Calculated properties

alamosite (PbSiO3) | HSEsol | a-axis length: 11.194 Å | lattice constant b: 7.014 Å | c: 12.943 Å | unit cell parameter beta: 119.80 degrees; vs observed: a = 11.195, b = 7.037 Å (single crystal, single-crystal X-ray diffraction, on the paper's own axes)
Bi2Fe4O9 (Pbam) | BEEF-vdW | a-axis length: 8.098 Å | lattice constant b: 8.648 Å | c: 6.106 Å; vs observed: a = 7.976, b = 8.444, c = 6.006 Å (orthorhombic Pbam, 300 K, neutron powder diffraction, on the paper's own axes)
LiSn2As2 (R-3m) | r2SCAN meta-GGA | a-axis length: 4.003 Å | c: 25.766 Å
Ba3V4O13 (C2/c) | B3LYP (remark: it relaxed far from the starting structure) | a-axis length: 15.943 Å | lattice constant b: 9.106 Å | c: 10.415 Å | unit cell parameter beta: 109.97 degrees; vs observed: a = 16.107, b = 8.949, c = 10.171 Å (powder XRD, on the paper's own axes)
Rb2CuVS4 (Fddd) | r2SCAN meta-GGA | a-axis length: 5.425 Å | lattice constant b: 13.437 Å | c: 23.604 Å; vs observed: a = 5.448, b = 13.31, c = 23.431 Å (X-ray diffraction, on the paper's own axes)
filled skutterudite CeFe4P12 (Im-3) | r²SCAN0 | a-axis length: 7.736 Å; vs observed: a = 7.792 Å (filled skutterudite, X-ray diffraction)
AlAs | vdW-DF3-opt2 | a-axis length: 5.696 Å; vs observed: a = 5.66 Å (zincblende, 291 K)
trigonal Li2ZrF6 | vdW-DF3-opt2 | a-axis length: 4.973 Å | c: 4.653 Å; vs observed: a = 4.98, c = 4.66 Å (diffraction)
RhPb (P6/mmm) | r2SCAN meta-GGA | a-axis length: 5.714 Å | c: 4.474 Å; vs observed: a = 5.678, c = 4.428 Å (CoSn type, X-ray diffraction)
Li2TiGeO5 (P4/nmm) | revPBE+D3 | a-axis length: 6.619 Å | c: 4.422 Å; vs observed: a = 6.611, c = 4.437 Å (X-ray powder diffraction)
spinel HgCr2S4 | revPBE | a-axis length: 10.419 Å; vs observed: a = 10.206 Å (spinel)
Nb5Si3 (I4/mcm) | AM05 | a-axis length: 6.540 Å | c: 11.792 Å; vs observed: a = 10.02, c = 5.069 Å (β, W5Si3 type (D8m))
Mn2Al3Si3O11(OH)3 (P21/m) | PBE+U | a-axis length: 8.774 Å | lattice constant b: 5.828 Å | c: 9.799 Å | unit cell parameter beta: 109.44 degrees
ZrSeS (P3m1) | r2SCAN meta-GGA | a-axis length: 3.750 Å | c: 6.271 Å
Zn3As2 (P42/nmc) | optB88-vdW | a-axis length: 8.433 Å | c: 11.897 Å; vs observed: a = 8.33, c = 11.78 Å
AgCd2GaS4 (Pmn21) | PBE+D3 | a-axis length: 8.117 Å | lattice constant b: 6.902 Å | c: 6.617 Å; vs observed: a = 8.139, b = 6.939, c = 6.601 Å (on the paper's own axes)
Pb3(B3O7)(NO3) (Pnma) | PBE0 | a-axis length: 10.499 Å | lattice constant b: 8.044 Å | c: 11.245 Å; vs observed: a = 10.348, b = 7.891, c = 11.212 Å (293 K, diffraction, on the paper's own axes)
beryllonite (NaBePO4) | HSE06 hybrid DFT | a-axis length: 8.148 Å | lattice constant b: 7.827 Å | c: 16.374 Å | unit cell parameter beta: 119.76 degrees
Tm2S3 (Ia-3) | rev-vdW-DF2 | a-axis length: 12.459 Å; vs observed: a = 12.489 Å (diffraction)
V6O13 (C2/m) | HSE06+D3 | a-axis length: 11.829 Å | lattice constant b: 3.624 Å | c: 10.077 Å | unit cell parameter beta: 100.87 degrees; vs observed: a = 11.922, b = 3.68, c = 10.138 Å (on the paper's own axes)
HoRh2 (Fd-3m) | AM05 | a-axis length: 7.406 Å; vs observed: a = 7.425 Å (diffraction)
C15 ZrV2 (Fd-3m) | BEEF-vdW | a-axis length: 7.365 Å; vs observed: a = 7.439 Å (C15)
AgAuTe4 (P2/c) | revPBE | a-axis length: 9.156 Å | lattice constant b: 4.751 Å | c: 10.333 Å | unit cell parameter beta: 123.69 degrees; vs observed: b = 4.478 Å (X-ray structure refinement, on the paper's own axes)
cubic Laves phase GdFe2 | BLYP | a-axis length: 7.410 Å; vs observed: a = 7.43 Å (MgCu2 type, powder, X-ray diffraction)